DFT results

When tetragonal AuH4WNTe4 in I-4 is calculated with DFT-LDA, the CBM effective mass is 0.75 m₀. When trigonal bismuth trisulfide in P31c (+1.6% (0001) biaxial strain) is calculated with DFT-LDA, the CBM effective mass is 0.26 m₀. Measurements on Bi2S3 (Pnma) find an electron mass of 0.76 m_e (polycrystal, 3.4e+19 carriers per cm³, 295 K). We ran GGA-PBEsol on cubic Na3TeF in Pm-3m (under biaxial strain of +1.5% in the (001) plane, other dimensions fixed) and found that its CBM effective mass is 0.23 m₀. We ran GGA-PBEsol on Hf2ZrTiO8 in Pmm2 and found that its CBM effective mass is 1.25 m₀. We ran WC on monoclinic ordered Zr0.25Ti0.75O2 in Pm (-2.4% [010] uniaxial strain) and found that its CBM effective mass is 4.03 m₀. When chalcopyrite cadmium silicon diphosphide (-0.75% (001) biaxial strain) is calculated with OFR2, the CBM effective mass is 0.35 m₀. When orthorhombic carbon disulphide in Cmce (at 0.5 GPa) is calculated with HSE06+D3 (remark: doubtful), the CBM effective mass is 1.12 m₀. When monoclinic SnZrBr6 in C2/m is calculated with TASK (remark: doubtful), the CBM effective mass is 1.20 m₀. When triclinic H3CdSBr3 in P1 (cell parameters taken from H3CdSI3) is calculated with DFT-LDA, the CBM effective mass is 0.38 m₀. We ran r²SCAN+D3(BJ) on orthorhombic SiCl2F3At in Cmce (at 0.5 GPa) and found that its CBM effective mass is 1.32 m₀. When monoclinic iridium dinitride in P2_1/c (under biaxial strain of -2.25% in the (100) plane, other dimensions fixed) is calculated with r²SCAN, the CBM effective mass is 1.63 m₀. We ran r²SCAN on triclinic C7H5I2NO2 in P-1 (remark: doubtful) and found that its CBM effective mass is 7.02 m₀. We ran r²SCAN+rVV10 on ScGe2SbTe5 in P3m1 (at 1 GPa) and found that its CBM effective mass is 0.21 m₀. We ran r²SCAN+D3(BJ)-ATM on C6H6N4O2 in P-1 (at 6 GPa) (remark: doubtful: the cell isn't fully relaxed) and found that its CBM effective mass is 1.98 m₀. We ran HISS on cubic ordered Mg0.25Zn0.75Se in P-43m and found that its CBM effective mass is 0.16 m₀. When 2H-elemental silicon (under +1.5% shear between [11-20] and [0001]) is calculated with GGA-PBEsol (remark: doubtful: the gap is so narrow that the bands may be inverted), the CBM effective mass is 0.27 m₀. Experiment gives unstrained Si (Fd-3m) an electron mass of 0.26 mₑ (a conductivity mass).